At the MS-B86bl level, Cr3Fe3Ge2 (space group R32) (on the lattice of Cr3Mo3Ge2) shows a net magnetic moment of 0.8 μB per atom. At the B3LYP level, Ag₂ZnSiTe₄ (space group I-4, #82) shows a calculated smallest direct gap of 1.791 eV. At the HSE06 level, IrGe (space group P6₃/mmc, #194) shows a longitudinal speed of sound in a polycrystal of 4.791 km/s, a transverse speed of sound in a polycrystal of 2.360 km/s and an elastic Debye temperature of 313.0 K. When IrGe (Pnma) is measured, the Debye temperature is 160 K (polycrystal, calorimetric, T^3 term of normal-state low-temperature heat capacity). According to PBEsol, LiCdBN₂ (space group I-4m2, #119) has a bulk modulus of 82 GPa. According to PBEsol, In₃Ga₄BSb₈ (space group P3m1, #156) (+1.2% uniaxial strain along [11-20]) has a volume of 29 Å³ per atom. According to optB88-vdW, Ag₂CdGeS₃Te (space group Pc, #7) (remark: doubtful: it includes the strain energy of another functional's geometry) has an energy relative to the Cm order of 3.598 meV/atom. At the SevenNet-0 (machine-learned potential) level, NbRu₂Ni₃Al₄ (space group P4mm, #99) shows a shear modulus (Hill average) of 50.56 GPa, a Young's modulus (Hill average) of 139.6 GPa, an elastic constant C11 of 236.3 GPa, an elastic constant C12 of 176.8 GPa, an elastic constant C13 of 166.9 GPa and an elastic constant C33 of 254.7 GPa. According to WC, Hf₃NbC₂Si₂ (space group P-3m1, #164) (P-3m1 order with 0% unlike pairs) has a density of states within about 0.4 eV of the Fermi level of 0.359 states/eV per atom. At the M06-SX level, Mg2Mn4Se4TeS (space group Cm) shows a mean electron effective mass of 0.17 electron masses. According to r2SCAN, LaAlH₆ (space group R-3m, #166) has a volume of 9 Å³ per atom. At the GW (G0W0 from PBE) level, Tl₃AsSeS₂ (space group Cm, #8) shows a calculated band gap of 1.4 eV. According to HSE06, Sn₂SeS₃ (space group Pmc2₁, #26) has a calculated band gap of 0.0 eV. At the HSE06 level, MgCeNi₂P₂ (space group P-3m1, #164) shows a formation energy of -1.0 eV per atom. At the LDA level, Cd3Mg3S2Te4 (space group P3m1) (remark: doubtful: it includes the strain energy of another functional's geometry) shows a formation energy of -0.7 eV per atom. According to r2SCAN, MgSn₃N (space group Pm-3m, #221) has a density of 6.019 g/cm³, a mean distance to the nearest neighbour of 2.585 Å, a lattice constant a of 4.774 Å and a mean distance from the Sn site to its 2 nearest neighbours of 2.387 Å. According to rev-vdW-DF2, MnTe₂ (space group Cmce, #64) (+1.6% biaxial strain in the (001) plane) (remark: doubtful) has a magnetocrystalline anisotropy (positive for an easy axis) of 0.836 meV/atom and a magnetocrystalline anisotropy per volume (positive for an easy axis) of 5.163 MJ/m³.